{"compound": "TaNb3N4", "space_group": "Pmm2", "method": "r²SCAN", "unit-cell edge length a [Å]": 2.966, "lattice parameter b [Å]": 5.595, "c [Å]": 5.136}
{"compound": "francium sodium rhodium fluoride (Fr2NaRhF6)", "space_group": "Fm-3m", "system": "Pb on the Na site, 1 of 4 replaced", "method": "r²SCAN", "unit-cell edge length a [Å]": 8.960, "average distance from the dopant site to its 6 nearest neighbors [Å]": 2.400, "relative change in volume per atom [%]": 3.313}
{"compound": "ZrS3 (zirconium trisulfide)", "space_group": "P21/m", "system": "Ti on the Zr site, 1 of 8 replaced", "method": "r2SCAN+D3(BJ)", "unit-cell edge length a [Å]": 5.119, "lattice parameter b [Å]": 3.606, "c [Å]": 8.972, "average distance from the dopant site to its 8 nearest neighbors [Å]": 2.541, "relative change in volume per atom [%]": -1.329}
{"compound": "TiTaNbRh intermetallic", "space_group": "P4mm", "method": "r²SCAN", "unit-cell edge length a [Å]": 3.192, "c [Å]": 6.463, "density [g/cc]": 10.71, "mean distance to the closest neighbouring atom [Å]": 2.761, "min. internuclear distance [Å]": 2.756}
{"compound": "Zr3SeTe5", "space_group": "P3m1", "method": "rVV10", "unit-cell edge length a [Å]": 3.984, "c [Å]": 19.95}
{"compound": "YZr11 intermetallic", "space_group": "P6/mmm", "method": "GGA-PBEsol", "unit-cell edge length a [Å]": 10.07, "c [Å]": 3.135}
{"compound": "NbMnPd2 intermetallic", "space_group": "P4/mmm", "system": "Mo on the Nb site, 1 of 8 replaced", "method": "r²SCAN", "remark": "doubtful", "unit-cell edge length a [Å]": 3.918, "c [Å]": 3.954, "average distance from the dopant site to its 12 nearest neighbors [Å]": 2.766, "relative change in volume per atom [%]": -0.151}
{"compound": "C15 ScAl2", "system": "Si on the Al site, 1 of 16 replaced", "method": "r²SCAN", "unit-cell edge length a [Å]": 7.528, "average distance from the dopant site to its 6 nearest neighbors [Å]": 2.656, "relative change in volume per atom [%]": -1.106}
{"compound": "Ta2W4Mo", "space_group": "Cm", "method": "r²SCAN", "unit-cell edge length a [Å]": 18.35, "lattice parameter b [Å]": 4.517, "c [Å]": 2.777, "density [g/cc]": 17.31, "mean distance to the closest neighbouring atom [Å]": 2.752, "lattice parameter β (conventional cell) [°]": 95.88}
{"compound": "TaS2 (tantalum disulfide)", "space_group": "R-3m", "system": "Nb on the Ta site, 1 of 8 replaced", "method": "r2SCAN+D3(BJ)", "unit-cell edge length a [Å]": 3.364, "c [Å]": 36.01, "average distance from the dopant site to its 6 nearest neighbors [Å]": 2.478, "relative change in volume per atom [%]": 0.005}
{"compound": "Ti2TaIr intermetallic", "space_group": "P4/mmm", "method": "r²SCAN", "unit-cell edge length a [Å]": 3.099, "c [Å]": 6.694, "density [g/cc]": 12.11, "mean distance to the closest neighbouring atom [Å]": 2.727, "min. internuclear distance [Å]": 2.697}
{"compound": "YScIr intermetallic", "space_group": "P-62m", "method": "r²SCAN", "unit-cell edge length a [Å]": 7.085, "c [Å]": 4.507, "density [g/cc]": 8.290, "mean distance to the closest neighbouring atom [Å]": 2.790, "min. internuclear distance [Å]": 2.686}
{"compound": "InSe3", "space_group": "P1", "method": "r2SCAN+D3(BJ)", "unit-cell edge length a [Å]": 4.089, "lattice parameter b [Å]": 6.971, "c [Å]": 8.969}
{"compound": "GeS2 (germanium disulfide)", "space_group": "Fdd2", "method": "r²SCAN", "unit-cell edge length a [Å]": 11.30, "lattice parameter b [Å]": 22.69, "c [Å]": 7.796, "density [g/cc]": 2.725, "mean distance to the closest neighbouring atom [Å]": 2.226, "min. internuclear distance [Å]": 2.223, "experiment": "a = 11.66, b = 22.34, c = 6.86 Å (diffraction, on the paper's own axes), density = 3.01 g/cm³ (orthorhombic)"}
{"compound": "calcium gallium nitride (Ca3GaN)", "space_group": "Pm-3m", "system": "O on the N site, 1 of 7 replaced", "method": "r²SCAN", "unit-cell edge length a [Å]": 4.841, "average distance from the dopant site to its 6 nearest neighbors [Å]": 2.449, "relative change in volume per atom [%]": -0.674}
{"compound": "scandium copper silicide (Sc3Cu4Si4)", "space_group": "C2/m", "method": "r²SCAN", "unit-cell edge length a [Å]": 7.507, "lattice parameter b [Å]": 13.02, "c [Å]": 3.941}